DFT results

* Ca1 Mg3 Sr2, (110) film, thickness ≈ 9 Å, indices referred to the ordered cell, Y substituted for the outermost Ca: HSE WF 3.11 eV
* beta-CuCNS (space group P6₃mc): HLE17 calculated largest gap near EF 2.922 eV, calculated HOMO-LUMO gap 2.922 eV [measured: band gap = 3.6 eV]
* (100)-oriented Ti1 V3 surface (space group P4/nmm), slab thickness = 4.5 Å: SevenNet-l3i5 (machine-learned potential) γ_surf 2.15 J/m²
* aluminum chloride, sheet: r2SCAN+rVV10 E_vac − E_VBM 8.28 eV
* Ge3 In2 N8 Zn3 (space group Pm), neutral V_N defect (site 6 of 8), 32-atom host supercell, chemical potentials taken from the elemental phases: GGA-PBEsol E_form 1.60 eV
* Ca2 Cu1 Ge3 Zn4 (space group P4̄m2), neutral Cuᵢ defect, periodic cell with 30 atoms: HSE density of states within about 0.4 eV of the Fermi energy 0.197 states/eV per atom
* Ag1 La1 O8 S1 Se1 (space group P3m1): HSE strong-absorption onset (α = 10 μm⁻¹) 6.756 eV, reflectance R at λ = 589 nm 6.078 %, n(589 nm) 1.654, 589 nm extinction coefficient 0.000, n(193 nm) 1.971, 193 nm extinction coefficient 0.079
* Co1 Rh3 Ti4 (space group P4/mmm), Zr_Ti defect (13-fold site), substituted fraction x = 1/16: GGA-PBEsol (remark: doubtful) net magnetic moment of the simulation cell (spin only) 2.923 μB
* MnReFe4Al6 (space group C2/m): GGA-PBEsol formation energy -0.25 eV/atom
* Bi1 In1 Sb6 Te12 (space group P1), Cd_Sb defect (site 4 of 6), substituted fraction x = 1/12: PET-OMat-S+D3(BJ) (machine-learned potential) substitution energy E_sub -0.22 eV
* Se1 Te1 Zr1, Bi_Se defect in a sheet, substituted fraction x = 1/12: HSE (remark: doubtful: it includes the strain energy of another functional's geometry) substitution energy E_sub 2.66 eV
* (111)-oriented Cu3Au-type Pt₃Sn surface, slab thickness = 4.6 Å: GGA-PBEsol γ_surf 1.50 J/m²
* platinum dibismuthide (space group P3̄m1), Sb_Bi defect, doped with 16.7% antimony: MN12-SX density of states within about 0.4 eV of the Fermi energy 0.463 states/eV per atom
* K1 Na2 P1 (space group Pmmn): HSE calculated largest gap near EF 0.879 eV, calculated HOMO-LUMO gap 0.879 eV
* Mg4VO5 (space group I4/m): rMS-RPBEl (remark: not the ground state; doubtful: it includes the strain energy of another functional's geometry) formation energy -2.41 eV/atom
* Al1 Ga2 Li3 O6 (space group C2/m), neutral Ga_Li defect (site 2 of 2), 36-atom host supercell, chemical potentials taken from the elemental phases: HSE (remark: doubtful: it includes the strain energy of another functional's geometry) E_form 6.19 eV
* (010)-oriented Hf1 Mg3 N6 Ti2 surface (space group C2/m), slab thickness = 9.2 Å: HSE calculated lowest direct bandgap 2.283 eV
* Mo7 Nb1 (space group R3̄m), neutral Mo_Nb defect, periodic cell with 32 atoms: r²SCAN average outward displacement of the defect's nearest neighbors -0.021 angstrom, largest host-atom relaxation distance 0.024 angstrom
* Cr2 Sc1 Te4 (space group C2/m): SevenNet-0 (machine-learned potential) V/N 26.4 Å³/atom
* Ir1 La3 Ni2 Zn3 (space group P6̄): r²SCAN mass per unit volume 8.438 g/cm³, mean nearest-neighbor separation 2.766 angstrom, unit-cell edge length a 7.295 angstrom, cell parameter along the c axis 3.939 angstrom, mean interatomic distance between iridium and its 6 nearest neighbouring atoms 2.933 angstrom, mean interatomic distance between nickel and its 6 nearest neighbouring atoms 2.743 angstrom
* (111)-oriented In2 Pd1 surface (space group Fm3̄m), slab thickness = 18.3 Å: HISS (remark: doubtful) density of states within about 0.2 eV of the Fermi energy 0.346 states/eV per atom
* Ba2 Na1 O12 Sr2 Ta3 (space group Fmmm): GGA-PBEsol average high-frequency dielectric constant 4.709, direction-averaged n(0) 2.170
* B2 Fe3 U1 (space group P6/mmm): GGA-PBEsol unit-cell edge length a 5.045 angstrom, cell parameter along the c axis 2.798 angstrom [measured: a = 5.051, c = 2.997 Å (CeCo3B2 type)]
* GaMg3 (space group Pm-3m): PET-MAD-S 1.6 (machine-learned potential) V/N 20.0 Å³/atom
* ordered Sr₁.₅Ca₀.₅Zn (space group P4/mmm), neutral Nᵢ defect, 24-atom host supercell, chemical potentials taken from the elemental phases: r²SCAN E_form -2.07 eV
* HfNbSn2S8 (space group P3m1), Sb substituting for Sn (site 2 of 2), 1 in 6: PET-OMat-S (machine-learned potential) (remark: doubtful: it includes the strain energy of another functional's geometry) substitution energy E_sub 1.06 eV
* O4 Rh1 Sr1 (space group C2/c): GGA-PBEsol (remark: doubtful) formation energy -1.40 eV/atom
* Bi2Se3O10 (space group C2/c): HSE12 calculated largest gap near EF 5.596 eV, calculated HOMO-LUMO gap 5.596 eV
* Pb6 S2 Se1 Te3 (space group C2), neutral V_Te defect (site 1 of 3), 36-atom host supercell, chemical potentials taken from the elemental phases: vdW-DF2 (remark: doubtful: it includes the strain energy of another functional's geometry) E_form 1.56 eV
* titanium disulfide (space group I4/m), neutral V_S defect (site 1 of 2), periodic cell with 36 atoms: r²SCAN (remark: doubtful: the moment doesn't fit the electron count, so bands are partly filled on this k-mesh) net magnetic moment of the simulation cell (spin only) 0.667 μB, maximum spin magnetic moment on a single atom 0.413 μB
* Nb15 Ti1 (space group Pm3̄m), neutral V_Nb defect (site 3 of 4), periodic cell with 32 atoms: OFR2 density of states within about 0.4 eV of the Fermi energy 1.261 states/eV per atom
* Cu9 In2 Zr1 (space group R3̄m), neutral In_Cu defect (site 3 of 3), 36-atom host supercell, chemical potentials taken from the elemental phases: r²SCAN E_form 0.45 eV